Computed values

[r²SCAN] Mo2Co2Si3Ge (P4mm): V/N = 12.5 Å³ per atom
[r²SCAN+D3(BJ)] SnPtO4 (tin platinum oxide) (Cmmm), ε_biax = -1.5% in the (100) plane: V/N = 11.1 Å³ per atom
[HSE] Cd4Hg2S3Se3 (P3m1): V/N = 27.4 Å³ per atom
[GGA-PBEsol] Ti-Fe-Ni compound Ti2FeNi9 (P4/mmm): V/N = 11.1 Å³ per atom
[HSE] CsBrF6 (R-3m): V/N = 19.9 Å³ per atom; vs experimental value: CsBrF6 (R-3): volume = 17.48 Å³/atom (diffraction)
[GGA-PBEsol] CeSeF (P4/nmm): V/N = 18.9 Å³ per atom
[r²SCAN] Ba2As2O7 (C2/m): V/N = 18.4 Å³ per atom
[Tersoff (force field)] ST12 Ge, ε_biax = -0.5% in the (001) plane: V/N = 21.7 Å³ per atom; vs experimental value: unstrained Ge (P43212): volume = 20.45 Å³/atom (diffraction)